First-principles data

## CoO (cobalt oxide) (space group F-43m, No. 216), collinear uudd ordering
WC results
average DOS within approximately ±0.4 eV of the Fermi level: 0.833 states/eV per atom
maximum local spin moment: 1.891 μ_B
energy referenced to the solution from a parallel initial spin alignment: -51.53 meV per Co atom
expt.: CoO (NaCl type, Fm-3m): ordered moment = 3.8 μB (for Co, extrapolated to 0 K)

## Cs2ScI5 (cesium scandium iodide) (space group P4/mmm, No. 123)
LAK results
atomic volume: 50.9 Å³ per atom

## MgSn4S5 (magnesium tin sulfide) (space group I4/m, No. 87)
PBEsol results
remark: doubtful: the cell is unstable against strain in DFT
bulk modulus B_0: 54 GPa

## Rb3SiTe3 (space group C2/m, No. 12)
SevenNet-0 (machine-learned potential) results
bulk modulus B_0: 10 GPa

## Li2CdSiTe4 (space group I-42m, No. 121), under uniaxial strain of -1.5% in the [001] direction
B3LYP results
calculated E_g: 2.41 eV

## SnHg4S2Te3 (space group I4mm, No. 107)
PET-OMAD-S (machine-learned potential) results
atomic volume: 25.4 Å³ per atom

## Hf3N4 (space group Pnma)
HSEsol+SOC results
calculated E_g: 1.87 eV
expt.: Hf3N4 (cubic Th3P4 type, I-43d): band gap = 1.8 eV (nearly direct; spectroscopy combined with theory, soft X-ray spectroscopy)

## Ge8H19AlCl2N2 (space group P21)
vdW-DF3-opt2 results
calculated E_g: 2.88 eV

## intermetallic Co4Ni3Ga (space group I4/mmm, No. 139)
MS-PBEl results
calculated E_g: 0.00 eV

## CsKUBr6 (cesium potassium uranium bromide) (space group F-43m, No. 216), +1.5% biaxial strain parallel to (111)
PBEsol results
lattice constant a: 10.96 angstrom
mass per unit volume: 4.496 g/cm3
average nearest-neighbor distance ⟨d_NN⟩: 2.988 angstrom
shortest K–neighbor distance in the first coordination shell: 3.826 angstrom
d_max from K to its first coordination shell: 3.905 angstrom
strain component in the direction normal to (111): -1.017 %

## Cs2KYBr6 (cesium potassium yttrium bromide) (space group Fm-3m, No. 225), +1.2% biaxial strain parallel to (001)
evGW0+BSE results
E_b^exc of the direct-exciton ground state: 1.513 eV
photon energy of the first optically allowed exciton resonance: 5.692 eV
n(589 nm) with excitonic effects: 1.734

## Zr4CrAlN2 (zirconium chromium aluminum nitride) (space group P-6m2, No. 187)
PBEsol results
remark: doubtful
E_form: -0.90 eV atom⁻¹

## intermetallic Y3Ni2Ag3 (space group P-62m, No. 189), +1% biaxial strain parallel to (0001)
r2SCAN results
strain component in the direction normal to (0001): -1.136 %

## Fe4PtNi (space group P6/mmm), +1% biaxial strain in the (0001) plane
PET-OMat-S (machine-learned potential) results
total energy per atom referenced to zero strain: 4.115 meV/atom
mean biaxial stress (tension positive): 4.781 GPa

## intermetallic AgCu5 (space group P-62m, No. 189)
WC results
remark: doubtful: it includes the strain energy of another functional's geometry
E_form: 0.07 eV atom⁻¹

## Mn2SiGe (space group P2_1, No. 4), +0.8% biaxial strain parallel to (001)
PBEsol results
atomic volume: 12.0 Å³ per atom

## Fe4IrCoSi2 (iron iridium cobalt silicide) (space group P-4m2, No. 115)
LDA results
average DOS within approximately ±0.2 eV of the Fermi level: 0.576 states/eV per atom
electron spin polarization in an energy window around E_F: -14.07 %
maximum local spin moment: 2.576 μ_B

## TiIn2AlO6 (titanium indium aluminum oxide) (space group R3, No. 146), +2% biaxial strain parallel to (0001), zero out-of-plane strain
MACE-MPA-0 (machine-learned potential) results
total energy per atom referenced to zero strain: 11.37 meV/atom
mean biaxial stress (tension positive): 7.774 GPa

## AlSeCl (space group Pmmn, No. 59), under 1.5 GPa pressure
HSE06+D3 results
calculated direct gap E_g,dir: 2.257 eV

## C6H10O3 (space group P3_2, No. 145)
PET-OMat-S+D3(BJ) (machine-learned potential) results
atomic volume: 8.4 Å³ per atom
expt.: volume = 8.81 Å³/atom (180 K, diffraction)

## CaB2Se4 (space group Cccm, No. 66), constrained to the CaB2S4 lattice
MS-PBEl results
calculated E_g: 1.59 eV

## intermetallic ScGa2 (space group Cmcm, No. 63)
GAM results
remark: doubtful: it relaxed to a cell whose proportions differ from the given one's by over 8%
atomic volume: 18.3 Å³ per atom
expt.: ScGa2 (Imma): volume = 18.06 Å³/atom (diffraction)

## intermetallic LaNi2Al5 (space group Immm, No. 71)
SCAN+rVV10 results
average DOS within approximately ±0.2 eV of the Fermi level: 0.316 states/eV per atom

## GaAs5 (space group Cc), at 6 GPa
SOGGA results
reflectance at 589 nm: 73.63 %
refractive index at 589 nm: 3.030
extinction coefficient at 589 nm: 5.451
refractive index at 193 nm: 0.908
extinction coefficient at 193 nm: 2.390

## In3Al2P5 (indium aluminum phosphide) (space group R-3m, No. 166)
LDA results
average DOS within approximately ±0.2 eV of the Fermi level: 0.478 states/eV per atom

## RbMgBiCl6 (rubidium magnesium bismuth chloride) (space group P312, No. 149)
r2SCAN results
atomic volume: 32.2 Å³ per atom

## Y2FeAl4Ge2 (yttrium iron aluminum germanide) (space group I4/mmm, No. 139)
OFR2 results
calculated E_g: 0.00 eV

## intermetallic Co2NiSn (space group P4/mmm, No. 123)
GAM results
remark: doubtful
atomic volume: 13.3 Å³ per atom

## C28H26Pb2 (space group P-1, No. 2)
TASK results
calculated E_g: 1.13 eV

## LiNbO3-type ZnGeO3
r²SCAN+D3(BJ) results
remark: doubtful: it includes the strain energy of another functional's geometry
E_form: -1.73 eV atom⁻¹

## fcc Ar (space group Fm-3m, No. 225), under 3 GPa pressure
vdW-DF-cx results
atomic volume: 28.2 Å³ per atom

## intermetallic HfZrTi6Mn4 (space group I4/mmm, No. 139)
CHGNet 0.3.0 (machine-learned potential) results
atomic volume: 15.6 Å³ per atom